Simulation summary

## PdTiZr [P4/nmm, No. 129], under biaxial strain of -1.6% in the (001) plane
DFT (r2SCAN) results
strain perpendicular to the (001) plane: 2.856 %

## SiGe9 [I-4m2], +1.6% uniaxial strain along [110], other dimensions held
hybrid DFT (HSE06) results
remark: without LO-TO splitting
highest-frequency Γ mode without LO–TO splitting: 397 cm-1

## BaInP [P3m1]
DFT-PBEsol results
remark: without LO-TO splitting
highest-frequency Γ mode without LO–TO splitting: 230 cm-1

## InTi<sub>2</sub>B<sub>2</sub> [Cmmm, No. 65]
DFT (r2SCAN) results
mean atomic volume: 12.6 Å^3/atom

## Ti4SiC2S [P-6m2]
AM05 results
formation enthalpy: -1.11 eV atom⁻¹

## Ga<sub>2</sub>Cr<sub>2</sub>YC [P4/mmm, No. 123]
PET-OMat-S (machine-learned potential) results
formation enthalpy: -0.34 eV atom⁻¹

## SnMg<sub>2</sub>SiN<sub>4</sub> [I-42m, No. 121]
PET-OMAD-S (machine-learned potential) results
compression modulus: 151 GPa

## TiTe [Pnma]
DFT-PBEsol results
density of states N(E) averaged over approximately E<sub>F</sub> ± 0.4 eV: 0.736 states/eV per atom
largest normal-mode wavenumber at the simulation cell's Brillouin-zone center: 258.4 cm-1

## 1T-stannic selenide [P-3m1, No. 164], uniaxial strain ε = +1% along [0001]
r²SCAN+D3(BJ) results
remark: without LO-TO splitting
highest-frequency Γ mode without LO–TO splitting: 252 cm-1

## Ta3CrRu4 [Im-3m]
DFT (r2SCAN) results
net spin moment: 0.53 Bohr magnetons per atom

## Zn<sub>2</sub>MgS<sub>3</sub> [R3m, No. 160]
hybrid DFT (HSE06) results
computed smallest direct gap: 3.614 eV

## Al<sub>3</sub>Mo [Fmmm, No. 69]
hybrid DFT (HSE06) results
mean atomic volume: 14.8 Å^3/atom
lab value: Al3Mo (Cm): volume = 15.11 Å³/atom (diffraction)

## PdMg<sub>2</sub> [I4/mmm, No. 139]
PET-OMat-S (machine-learned potential) results
mean atomic volume: 18.1 Å^3/atom

## Ir<sub>10</sub>MoTa [C2/m, No. 12]
DFT (r2SCAN) results
mean nearest-neighbour (NN) distance of molybdenum for a coordination number of 12: 2.719 Å
mean nearest-neighbour (NN) distance of tantalum for a coordination number of 12: 2.730 Å

## HfTi2SiC4 [P3m1], -0.8% biaxial strain in the (0001) plane
PET-OMat-S+D3(BJ) (machine-learned potential) results
energy difference ΔE with respect to the unstrained lattice: 0.891 meV per atom
⟨σ<sub>∥</sub>⟩ (tension positive): -1.449 GPa

## Sc<sub>3</sub>YC<sub>2</sub> [R-3m, No. 166]
hybrid DFT (HSE06) results
elastic modulus C<sub>33</sub>: 139.3 GPa
elastic modulus C<sub>44</sub>: 29.93 GPa
largest normal-mode wavenumber at the simulation cell's Brillouin-zone center: 574.8 cm-1
ΔE<sub>mix</sub> vs. R-3m Y<sub>2</sub>C and R-3m Sc<sub>2</sub>C: 23.78 meV per atom
Voigt-Reuss-Hill Poisson ratio ν<sub>VRH</sub>: 0.242
polycrystalline longitudinal sound velocity: 6.519 km s⁻¹